Simulation summary

When a neutral Sr vacancy in Sr2CoPtN (P4/mmm) (30-atom cell) is calculated with AM05, the density of states within about 0.4 eV of the Fermi level is 0.710 states/eV per atom.

We ran r²SCAN+D3(BJ) on the (110) Ag7Al3 surface (Pmm2) (9.4-Å-thick slab) (remark: doubtful: it includes the strain energy of another functional's geometry) and found that its surface energy is 1.1 J/m2.

We ran HSE06 hybrid DFT on Ag3TeSe3Br (R3m) and found that its lattice constant a is 8.235 Å, its lattice constant c is 11.95 Å, its density is 5.452 g/cm³, its mean distance to the nearest neighbour is 2.597 Å and its mean distance from Br to its 3 nearest neighbours is 2.767 Å.

When the (010) CuBSe2 surface (Pna21) (11.0-Å-thick slab) is calculated with HSE06 hybrid DFT, the electron affinity is 3.2 eV.

We ran HSE06 hybrid DFT on a neutral Se monovacancy (V_Se) in Zn2SnSe4 (I-42m) (35 atoms per supercell) and found that its mean outward shift of the defect site's first shell of neighbours is 0.190 Å and its largest shift of a host atom is 0.568 Å.

When the (100) ScRuPtSn surface (I-4m2) (8.6-Å-thick slab) is calculated with r²SCAN+SOC, the density of states within about 0.2 eV of the Fermi level is 0.451 states/eV per atom.

We ran HSE06 hybrid DFT on a (100)-oriented surface of MoP2 (molybdenum diphosphide) (Cmc21) (6.2-Å-thick slab) (remark: doubtful: it includes the strain energy of another functional's geometry) and found that its surface energy is 2.6 J/m2.

When YbAuIn2 (Cmcm) is calculated with r²SCAN+SOC, the density of states within about 0.4 eV of the Fermi level is 2.603 states/eV per atom.

When neutral O at an interstitial site (O_i) in La3YSb4 (Cmmm) (32-atom supercell, elemental reference states) is calculated with TM (remark: doubtful: it includes the strain energy of another functional's geometry), the formation energy is -2.8 eV.

We ran r2SCAN meta-GGA on the (001) Ag2Te3 surface (Immm) (9.9-Å-thick slab) and found that its mean distance to the nearest neighbour is 2.775 Å, its distance between the film's outermost nuclei is 8.927 Å and its shortest distance between two atoms is 2.715 Å.

When the (101) Zr4Ru surface (I4/m) (12.1-Å-thick slab) is calculated with optB88-vdW, the calculated band gap is 0.0 eV.

When the (110) La8Zn surface (I4/mmm) (22.6-Å-thick slab) is calculated with vdW-DF, the density of states within about 0.2 eV of the Fermi level is 1.389 states/eV per atom.

We ran r2SCAN meta-GGA on Ge substituting for Si (Ge_Si) in LaAu6Si2 (P4/mmm) (on 1 of 8 sublattice sites) and found that its density of states within about 0.4 eV of the Fermi level is 0.343 states/eV per atom.

We ran r²SCANh on S substituting for P (site 2 of 4) in Ga3Al4P4As3 (R3m) (1 in 12) (remark: doubtful) and found that its net spin moment of the cell is 0.500 μB and its largest spin moment on one atom is 0.021 μB.

When Ni (nickel) (Fm-3m) is calculated with GGA-PBEsol, the volume is 10 Å³/atom. As measured, Ni (Fm-3m) has a volume of 10.94 Å³/atom (293 K, diffraction).

We ran r2SCAN meta-GGA on the (11-20) surface of YNi2Cu (R-3m) (6.1 Å film) and found that its density of states within about 0.2 eV of the Fermi level is 0.734 states/eV per atom.

We ran GGA-PBEsol on the (010) surface of AgMnBr3 (C2/m) (12.2 Å film) and found that its magnetic moment is 1.0 μB/atom.

We ran HSE06 hybrid DFT on SnO (stannous oxide) (P212121) and found that its volume is 20 Å³/atom. In experiments on SnO (P4/nmm), the volume is 18.13 Å³/atom (296 K, diffraction).

We ran HSE06 hybrid DFT on Ti substituting for V in A15 V3Pd (Pm-3n) (1 in 24) and found that its density of states within about 0.4 eV of the Fermi level is 0.839 states/eV per atom.

When a neutral In interstitial in Sr3Ag2In9 (C2/m) (28-atom cell) is calculated with DFT-LDA, the density of states within about 0.4 eV of the Fermi level is 0.348 states/eV per atom.

We ran HSE06 hybrid DFT on a neutral Se-on-S antisite defect (Se_S) in a sheet of Hf3SSe2Te3 (36 atoms per supercell) and found that its calculated gap between filled and empty levels is 0.098 eV.

When a neutral Ba-on-Rh antisite defect (Ba_Rh) (5-fold site) in BaRh6Ge4 (P-6m2) (33-atom supercell, elemental reference states) is calculated with HSE06 hybrid DFT (remark: doubtful: it includes the strain energy of another functional's geometry), the formation energy is 4.8 eV.

We ran HSE06 hybrid DFT on the (110) surface of Mn2Fe3Co2 (C2/m) (3.8 Å film) (remark: doubtful: it includes the strain energy of another functional's geometry) and found that its surface energy is 1.9 J/m2.

We ran TM on the (100) MoPt5 surface (Cmmm) (7.8-Å-thick slab) (remark: doubtful: it includes the strain energy of another functional's geometry) and found that its surface energy is 2.7 J/m2.

We ran HSE06 hybrid DFT on Sc6P2Te3S (P-1) and found that its density of states within about 0.4 eV of the Fermi level is 0.346 states/eV per atom.

We ran HSE06 hybrid DFT on Ta5Ti3C8 (R3m) and found that its density of states within about 0.4 eV of the Fermi level is 0.234 states/eV per atom.

When NbPdSi (Pnma) is calculated with rMS-RPBEl (remark: doubtful: it includes the strain energy of another functional's geometry), the formation energy is -0.7 eV/atom.

We ran rev-vdW-DF2 on SrMg4 (I4/m) (remark: doubtful: it includes the strain energy of another functional's geometry) and found that its formation energy is 0.0 eV/atom.

We ran HSE06 hybrid DFT on a (11-20)-cut slab of In2CoNiSb2 (around 9 Å thick, {110} surface in the parent cubic setting, substitutional Au on the outermost Co sites) (remark: doubtful) and found that its work function is 4.3 eV.

We ran r2SCAN meta-GGA on Ag3AsO4 (silver orthoarsenate) (P-43n) (remark: doubtful: the average over energy may be far from the value at the Fermi level itself, and can even change the other way) and found that its density of states within about 0.4 eV of the Fermi level is 0.223 states/eV per atom.

When La2IrPd (Fm-3m) is calculated with vdW-DF-cx, the density of states within about 0.4 eV of the Fermi level is 0.615 states/eV per atom.

We ran DFT-LDA on the (101) surface of Ru4RhAl5 (P4/mmm) (8.7 Å film) and found that its work function is 4.3 eV.